Computed values

According to r2SCAN+D3(BJ), the (100) surface of In2AlAs3 (C2) (12.6 Å film) has a valence band maximum below the vacuum level of 5.28 eV.
At the r²SCAN level, neutral antisite Pd on the Au sublattice (Pd_Au) in PdAu₂Ag₅ (No. 55) (32-atom simulation cell, with respect to the elemental phases) shows a formation energy E_f of -0.02 eV.
At the r²SCAN level, Sb substituting for Zn in chalcopyrite ZnSiAs2 (I-42d) (1 in 16) (remark: doubtful) shows a ΔE_sub of 3.61 eV.
According to PBEsol, a neutral Pt vacancy (next to 6 Cu and 6 Pt) in Pt7Cu2 (P-31m) (27-atom cell) has a density of states within about 0.4 eV of the Fermi energy of 1.103 states/eV per atom.
At the PBEsol level, Na₂MnSnO₄ (No. 10) shows a lattice parameter along the a axis of 5.543 Å, a cell length b of 3.168 Å and a c of 5.734 Å.
At the r²SCAN level, a neutral Cu vacancy defect (Vac_Cu) in Cu₂ZnAlTe₄ (No. 121) (calculated in a cell of 32 atoms) shows a density of states within about 0.4 eV of the Fermi energy of 0.527 states/eV per atom.
According to r2SCAN+SOC, a neutral Ta vacancy defect (Vac_Ta) (site 3 of 3) in Ta₅Mo₃ (No. 123) (Mo-rich case, periodic cell with 32 atoms) (remark: doubtful: it includes the strain energy of another functional's geometry) has a formation energy E_f of 4.14 eV.
At the LDA level, Si substituting for Al in Ag7Al (Fm-3m) (1 in 4) (remark: doubtful: it includes the strain energy of another functional's geometry) shows a ΔE_sub of 0.93 eV.
At the r²SCAN level, AgAl₇ (No. 123) shows a lattice parameter along the a axis of 4.010 Å and a c of 8.042 Å.
According to PET-OMat-S (machine-learned potential), wurtzite-derived Mg₂SbN₃(110) (5.1 Å thick layer) has a surface energy of 1.51 J/m^2.
At the r²SCAN level, a neutral W vacancy defect (Vac_W) (next to 2 Ti and 6 W) in Ti₃W₅ (No. 12) (calculated in a cell of 24 atoms) shows an average outward displacement of the defect's nearest neighbors of -0.073 Å and a maximum atomic displacement in the host lattice of 0.180 Å.
At the r²SCAN level, FePd₂Cu(110) (No. 123) (7.7 Å thick layer) shows an average nearest-neighbor distance ⟨d_NN⟩ of 2.568 Å, a distance between the top and bottom atomic planes of the slab of 5.897 Å and a minimum interatomic distance of 2.523 Å.
At the AM05 level, a neutral Hg vacancy defect (Vac_Hg) in KNaHg₂Br₆ (No. 148) (calculated in a cell of 40 atoms) shows a total spin moment per cell of 2 μB and a maximum spin magnetic moment on a single atom of 0.114 μB.
At the r²SCAN level, a neutral W vacancy defect (Va_W) (site 3 of 3) in TaVW₄Mo₂ (No. 115) (calculated in a cell of 32 atoms) shows a density of states within about 0.4 eV of the Fermi energy of 0.573 states/eV per atom.
At the r²SCAN level, Mn substituting for Co (next to 4 Co and 4 Ir) in IrCo2Ga (F-43m) (6.25% Mn) shows a density of states within about 0.4 eV of the Fermi energy of 0.516 states/eV per atom, an electron spin polarization in an energy window around E_F of -40.18 %, a total spin moment per cell of 31.05 μB and a maximum spin magnetic moment on a single atom of 3.478 μB.
At the OFR2 level, MgHfPt2Bi2 (I-42d) shows a density of states within about 0.4 eV of the Fermi energy of 0.123 states/eV per atom.
At the r²SCAN level, AgCu₃(110) (No. 123) (11.4 Å thick layer) shows an E_vac − E_F of 4.34 eV.
According to r2SCAN+SOC, NbMo₃Se₆Te₂ (No. 156) has a density of states within about 0.4 eV of the Fermi energy of 0.251 states/eV per atom.
According to HSE06, the (100) surface of YScIn2N4 (I-4m2) (11.8 Å film) has a theoretical band-gap energy of 1.79 eV.
According to r²SCAN, Ga₂Al₅Sb₇ (No. 160) has a lattice parameter along the a axis of 4.360 Å and a c of 74.72 Å.
At the rVV10 level, a Cr atom occupying a Pt lattice site (Cr_Pt) (next to 6 Se) in Pt₄S₄Se₃Te (No. 156) (1 of 12 replaced) shows a ΔE_sub of -0.27 eV.
According to OFR2, an Ag atom occupying a Rh lattice site (Ag_Rh) in Ca₂Rh₃Pt (No. 166) (1 of 12 replaced) has a density of states within about 0.4 eV of the Fermi energy of 0.709 states/eV per atom.
According to LDA, V2AlC MAX phase (P63/mmc) has a density of states within about 0.4 eV of the Fermi energy of 0.559 states/eV per atom.
At the r²SCAN level, Ti₃SnN (No. 63) shows a density of states within about 0.4 eV of the Fermi energy of 0.598 states/eV per atom.
At the HLE17 level, a P atom occupying a Se lattice site (P_Se) (site 3 of 4) in Cd₃HgSe₄ (No. 6) (6.25% P-doped) shows a theoretical maximum gap around the Fermi energy of 1.004 eV and a theoretical energy gap between occupied and unoccupied states of 0.000 eV.
According to sX-LDA, a neutral O vacancy defect (Vac_O) (next to 2 Hf and 2 Zn) in Zn₄HfSnO₈ (No. 10) (calculated in a cell of 28 atoms) has a theoretical maximum gap around the Fermi energy of 2.123 eV and a theoretical energy gap between occupied and unoccupied states of 2.123 eV.
According to r²SCAN, a Ni atom occupying a Li lattice site (Ni_Li) in LiCaSb (No. 62) (1 of 8 replaced) has a ΔE_sub of 1.74 eV.
At the N12 level, a neutral Mg vacancy (6-fold site) in Mg2GaAl3O8 (R3m) (56-atom cell) shows a total spin moment per cell of 2 μB and a maximum spin magnetic moment on a single atom of 0.411 μB.
According to LDA, a free-standing 2D crystal of GeBi₂Se₄ (No. 166) (1L nanosheet) has a cleaving energy of 0.26 J/m^2.
According to PBEsol, LaRh₂Pt₃ (No. 65) has a bulk modulus B of 201 GPa.
According to HISS, a free-standing 2D crystal of dibismuth tritelluride (No. 160) (1L nanosheet) has a theoretical band-gap energy of 1.49 eV. In the lab, Bi2Te3 (R-3m) shows a band gap of 0.1 eV (film, 2 layers, Scanning tunnelling spectroscopy).
According to HSE06, Y₈FeGa₂ (No. 12) has a density of states within about 0.4 eV of the Fermi energy of 0.640 states/eV per atom.